First-principles data

MgAl2Te2O10 (#136) by hybrid DFT (HSE06) → calculated band-gap energy 3.34 eV
CrB-type HfAl by DFT (r2SCAN) → calculated band-gap energy 0.00 eV
B6P (R-3m) by DD-r2SCANH → calculated band-gap energy 3.37 eV; vs experimental value: band gap = 3.3 eV (boron carbide type, 300 K, indirect, E perpendicular to c, optical absorption)
orthorhombic perovskite SrPbO3 by DFT (r2SCAN) → calculated band-gap energy 1.00 eV; vs experimental value: band gap = 1.76 eV (optical)
Hf7ZrO16 (#119) by G0W0 with spin-orbit coupling → calculated band-gap energy 6.68 eV
Zr2W3Si (#212) by DFT (r2SCAN) → calculated band-gap energy 0.00 eV
Nb5GaSn3 (P63/mcm) by DFT (r2SCAN) → calculated band-gap energy 0.00 eV
La4Au2O9 (#114) by DFT (r2SCAN) → calculated band-gap energy 2.30 eV